Q: What does DFT (PBE) give for SnPb₂Ge₃ (space group I4̄m2)?
A: The volume is 32.5 Å³ per atom.

Task: estimate the DFT (PBEsol) result for InGaO₃ (space group R3c).
Answer: volume 11.0 Å³ per atom
Experiment gives InGaO3 (P63/mmc) a volume of 11.42 Å³/atom (diffraction).

Q: What does PBEsol+D3 give for AlGaAs₂ (space group Cm)?
A: The volume is 22.8 Å³ per atom.

Task: estimate the GFN1-xTB (tight binding) result for a sheet of WSe2 (remark: without LO-TO splitting).
Answer: top optical phonon 310 cm⁻¹

Task: estimate the DFT (r2SCAN) result for FeB-type titanium monosilicide (at 7.5 GPa).
Answer: calculated band gap 0.00 eV
Experiment gives TiSi (Pnma) at ambient pressure a band gap of 0 eV (metallic, no gap).

Task: estimate the DFT (r2SCAN) result for InPbTe (space group R-3m).
Answer: density of states within about 0.2 eV of the Fermi level 0.189 states/eV per atom

Q: What does SevenNet-0 (machine-learned potential) give for Hf₃Co₃GeSi₂ (space group P6̄2m)?
A: The volume is 14.8 Å³ per atom.

Q: What does SevenNet-0 (machine-learned potential) give for Li₂CdSnS₄ (space group Pmn2₁) ((010) biaxial strain, ε = +1.5%)?
A: The energy relative to the unstrained cell is 2.063 meV/atom and the mean in-plane stress, positive in tension is 0.930 GPa.